First-principles data

Within MACE-MPA-0 (machine-learned potential), TaRuPt4 (F-43m) (using the TaRuNi4 cell parameters) (remark: without LO-TO splitting) is found to have a highest zone-center phonon of 482 cm-1.
HgPb3Se3Te (R3m) was studied in GFN1-xTB (tight binding) (remark: without LO-TO splitting), where its highest zone-center phonon equals 194 cm-1.
InAl4BP6 (P3m1) was studied in PBEsol (remark: without LO-TO splitting), where its highest zone-center phonon equals 720 cm-1.
Within PBEsol, La2YSc (Pmmm) (remark: doubtful: it relaxed to a cell whose proportions differ from the given one's by over 8%; without LO-TO splitting) is found to have a highest zone-center phonon of 161 cm-1.
TaMnCoAl (F-43m) (under 4.5 GPa pressure) was studied in r2SCAN (remark: without LO-TO splitting), where its highest zone-center phonon equals 354 cm-1.
Within PET-MAD-S 1.6+D3(BJ) (machine-learned potential), C4F12P2 (P-1) (at 1.5 GPa) (remark: without LO-TO splitting) is found to have a highest zone-center phonon of 1184 cm-1.
Within N12, Heusler TaNi2Ga (remark: without LO-TO splitting) is found to have a highest zone-center phonon of 190 cm-1.
LaMg6In2 (P4/mmm) was studied in HSE06 (remark: without LO-TO splitting), where its highest zone-center phonon equals 255 cm-1.
delafossite silver indium oxide (R-3m) (+2% uniaxial strain parallel to [11-20]) was studied in MACE-MPA-0 (machine-learned potential) (remark: without LO-TO splitting), where its highest zone-center phonon equals 519 cm-1. As measured, unstrained AgInO2 (3-layer polytype, R-3m) has a highest zone-centre phonon of 614 cm⁻¹ (powder, Raman).
Within r2SCAN, In7P6Sb (R3m) (remark: without LO-TO splitting) is found to have a highest zone-center phonon of 329 cm-1.
Within HSE06, ZrAgIn (F-43m) (remark: without LO-TO splitting) is found to have a highest zone-center phonon of 187 cm-1.
Within PBEsol, Mo6PtGa (Pm-3) (remark: without LO-TO splitting) is found to have a highest zone-center phonon of 276 cm-1.